{"compound": "WTaSi", "space_group": "Cmcm", "method": "GGA-PBEsol", "calculated bandgap [eV]": 0.00}
{"compound": "HfZrSn2Se8", "system": "sheet, +2.4% uniaxial strain in its plane, at right angles to a shortest lattice vector", "method": "GGA-PBEsol", "calculated bandgap [eV]": 0.00}
{"compound": "monoclinic indium selenide (In₆Se₇)", "space_group": "P2₁/m, #11", "system": "+2% uniaxial strain along [100]", "method": "HSE06@PBE", "remark": "doubtful: the step to a band edge, which was taken from another method's bands, may not hold here", "calculated bandgap [eV]": 0.62, "expt.": "unstrained In6Se7 (monoclinic, In6Te7 type, P21/m): band gap 0.34 eV (indirect)"}
{"compound": "CuAu-ordered AlGaAs2", "space_group": "P-4m2", "method": "HSE06@PBE", "calculated bandgap [eV]": 1.57}
{"compound": "rhombohedral gallium aluminum oxide (GaAl₃O₆)", "space_group": "R3̄, #148", "system": "+1.5% uniaxial strain along [0001]", "method": "PBE0@PBE", "calculated bandgap [eV]": 7.13, "expt.": "GaAl3O6 (alloy, R-3c): band gap 7.88 eV (film, XPS energy-loss onset)"}
{"compound": "rhombohedral Bi1 S1 Sb3 Te5", "space_group": "R3m, #160", "method": "HSE06", "calculated bandgap [eV]": 0.40}
{"compound": "trigonal hafnium tin sulfide (HfSnS₄)", "space_group": "P3m1, #156", "system": "+1% biaxial strain in the (0001) plane", "method": "GW (G0W0 from LDA)", "calculated bandgap [eV]": 1.95}
{"compound": "ScCu2InO4", "space_group": "P-3m1", "system": "+2% uniaxial strain along [1-100], other dimensions held", "method": "HSE06", "calculated bandgap [eV]": 1.88}
{"compound": "SnSi2O6", "space_group": "C2", "method": "HSE06", "calculated bandgap [eV]": 5.22}
{"compound": "Cs3AuTe", "space_group": "P63/mmc", "method": "PBEsol+D3", "calculated bandgap [eV]": 1.98}
{"compound": "triclinic Nb1 O6 Sb1 Ti1", "space_group": "P1̄, #2", "method": "PBEsol0", "calculated bandgap [eV]": 4.02}
{"compound": "tetragonal KHF₂ (potassium hydrogen difluoride)", "space_group": "I4/mcm, #140", "system": "+2.4% biaxial strain in the (110) plane, other dimensions held", "method": "HSE06@PBE", "calculated bandgap [eV]": 9.52}
{"compound": "GeSi2O6", "space_group": "C2", "system": "+1.6% uniaxial strain along [100]", "method": "HSE03", "calculated bandgap [eV]": 6.35}
{"compound": "Ba2AgO6I", "space_group": "Fm-3m", "method": "r²SCAN", "calculated bandgap [eV]": 0.26}
{"compound": "PbCuO2", "space_group": "P4/nmm", "system": "-1.6% biaxial strain in the (001) plane", "method": "LDA", "calculated bandgap [eV]": 0.00}
{"compound": "antiperovskite Ca₃SnO", "method": "r²SCAN", "remark": "doubtful: the gap is so narrow that the bands may be crossed or inverted", "calculated bandgap [eV]": 0.13}
{"compound": "orthorhombic Ge1 O8 Zr3", "space_group": "C222, #21", "method": "r²SCAN", "calculated bandgap [eV]": 4.30}
{"compound": "wurtzite magnesium telluride", "space_group": "P6₃mc, #186", "system": "+2.4% biaxial strain in the (0001) plane, other dimensions held", "method": "PBE0@PBE", "calculated bandgap [eV]": 3.65, "expt.": "unstrained MgTe (β, wurtzite, P63mc): band gap 3.49 eV (direct)"}
{"compound": "tetragonal rubidium copper titanium nitride (RbCuTiN₂)", "space_group": "P4̄m2, #115", "system": "+1.5% uniaxial strain along [001]", "method": "HSEsol", "calculated bandgap [eV]": 1.81}
{"compound": "rock salt potassium chloride", "space_group": "Fm3̄m, #225", "method": "HSE06@PBE", "calculated bandgap [eV]": 6.48, "expt.": "band gap 8.7 eV (rock salt, mostly low-temperature values)"}
{"compound": "monoclinic Bi1 Sb1 Se3", "space_group": "Cc, #9", "method": "LDA", "calculated bandgap [eV]": 0.56}
{"compound": "rhombohedral indium aluminum gallium oxide (In₂AlGaO₆)", "space_group": "R3, #146", "method": "GLLB-SC", "calculated bandgap [eV]": 3.98}
{"compound": "tetragonal Hg7 S5 Se2", "space_group": "I4̄m2, #119", "system": "on the lattice of Cd7S5Se2", "method": "PBE+D3", "calculated bandgap [eV]": 0.00}
{"compound": "NaBiCl₄ (sodium tetrachlorobismuthate)", "system": "two-dimensional structure", "method": "LDA (VWN)", "calculated bandgap [eV]": 2.71}